Calculated properties

intermetallic CaPdSn (P4/nmm), on the lattice of CaNiSn by SevenNet-l3i5 (machine-learned potential) -> lowest optical phonon frequency at Γ (imaginary shown as negative) 36.00 cm^-1
CuGaCl4 (I-4) by DFT (PBEsol) -> volume per atom 25 Å³ per atom; vs measured: CuGaCl4 (P-42c): volume 24.90 Å³/atom (288 K, diffraction)
Sn7Si (I-42m) by PET-OMAD-S (machine-learned potential) -> volume per atom 25 Å³ per atom
vanadium molybdenum oxide V₂MoO₈ (Cmm2), -1.5% uniaxial strain along [010] by DFT (PBEsol) -> lowest optical phonon frequency at Γ (imaginary shown as negative) -160.8 cm^-1
intermetallic GdSc₄ (I4/mmm) by PBEsol+SOC -> net magnetic moment μ 0.0 μB/atom
intermetallic Ti₂NbIn (Cmmm) by HISS -> volume per atom 18 Å³ per atom
intermetallic MgYPdCu (F4̄3m) by r2SCAN meta-GGA -> volume per atom 19 Å³ per atom
ordered Ta₀.₅Nb₀.₅SiC₂ (P3m1), -1.5% biaxial strain in the (10-10) plane by r2SCAN meta-GGA -> lowest optical phonon frequency at Γ (imaginary shown as negative) 68.83 cm^-1